Simulation summary

When unstrained BaMg2Bi2 (P-3m1) is measured, a = 4.86, c = 8.22 Å (diffraction). PBE gives BaMg2Bi2 (#164) (at a (0001) biaxial strain of +1.5%) a lattice constant a of 4.993 Å and a lattice constant c of 8.261 Å.

PBEsol predicts that the Nb(W) defect in a sheet of ordered W0.5Mo0.5O3 (1 of 4 replaced) has a lattice constant a of 3.739 Å, a lattice constant b of 3.759 Å, a height between the outermost atoms of 6.412 Å, a mean distance from the doped site to its 5 nearest neighbours of 1.931 Å and a change in area per atom of 0.565 %.

PBE predicts that PtPdSi2 (#11) has a lattice constant a of 5.641 Å, a lattice constant b of 3.562 Å, a lattice constant c of 6.062 Å, a density of 9.754 g/cm³, a mean distance to the nearest neighbour of 2.448 Å and a β of the conventional cell of 90.13 °.

PBEsol predicts that the Cd(Al) defect in Fe3AlH (#221) (x_Cd = 14.3%) has a lattice constant a of 3.668 Å, a mean distance from the doped site to its 12 nearest neighbours of 2.644 Å and a change in volume per atom of 1.595 %.

When CdCl2 (R-3m) is measured, a = 3.854 Å (CdCl2 type) and the density is 4.05 g/cm³ (given as relative density). r2SCAN+D3(BJ) gives CdCl2 (cadmium chloride) (#166) a lattice constant a of 3.842 Å, a lattice constant c of 17.38 Å, a density of 4.111 g/cm³, a mean distance to the nearest neighbour of 2.642 Å and a mean spacing of the layers of 5.793 Å.

PBE gives C substituting for N (site 4 of 4) in HfTi2N3 (P2/m) (1 in 12) a lattice constant a of 5.359 Å, a lattice constant b of 3.101 Å, a lattice constant c of 7.554 Å, a mean distance from the doped site to its 6 nearest neighbours of 2.154 Å and a change in volume per atom of 0.602 %.

r2SCAN predicts that MoW2N3 (#159) has a lattice constant a of 4.963 Å and a lattice constant c of 5.742 Å.

PBEsol predicts that HfGe2Si3N8 (#6) has a lattice constant a of 7.826 Å, a lattice constant b of 3.045 Å, a lattice constant c of 7.835 Å, a density of 5.153 g/cm³, a mean distance to the nearest neighbour of 1.779 Å and a β of the conventional cell of 116.2 °.

PBE predicts that the Zn(Cu) defect in face-centered cubic copper (1 of 27 replaced) (remark: doubtful: the k-mesh, or the interpolation on it, may be too coarse) has a lattice constant a of 3.649 Å and a change in volume per atom of 0.447 %.

PBE gives Cd5ZnSSe5 (#6) a lattice constant a of 7.428 Å, a lattice constant b of 4.271 Å and a lattice constant c of 10.53 Å.

PBEsol gives ordered CdTe0.75S0.25 (#215) a lattice constant a of 6.327 Å, a density of 5.668 g/cm³, a mean distance to the nearest neighbour of 2.659 Å and a mean distance from S to its 4 nearest neighbours of 2.575 Å.

PBEsol predicts that Pb6Zr3Ti3O17Cl (#8) has a lattice constant a of 12.13 Å, a lattice constant b of 7.942 Å and a lattice constant c of 9.231 Å.

PBEsol predicts that Mg substituting for Ag in AgAl6 (C2/m) (1 in 4) has a lattice constant a of 9.080 Å, a lattice constant b of 4.044 Å, a lattice constant c of 6.371 Å, a mean distance from the doped site to its 12 nearest neighbours of 2.885 Å and a change in volume per atom of 0.678 %.

PBEsol gives Cu6Zn (#12) a lattice constant a of 11.09 Å, a lattice constant b of 2.551 Å, a lattice constant c of 6.242 Å, a density of 9.052 g/cm³, a mean distance to the nearest neighbour of 2.533 Å and a β of the conventional cell of 111.8 °.

rVV10 predicts that Al substituting for Sn (next to 3 Se) in Sn2SSe (Pmn21) (12.5% Al) has a lattice constant a of 4.118 Å, a lattice constant b of 11.60 Å, a lattice constant c of 4.511 Å, a mean distance from the doped site to its 3 nearest neighbours of 2.502 Å and a change in volume per atom of -1.956 %.

PBE gives the Mo(Nb) defect in rhombohedral perovskite potassium niobate (1 of 7 replaced) a lattice constant a of 5.713 Å, a lattice constant c of 7.028 Å, a mean distance from the doped site to its 3 nearest neighbours of 1.897 Å and a change in volume per atom of -0.499 %.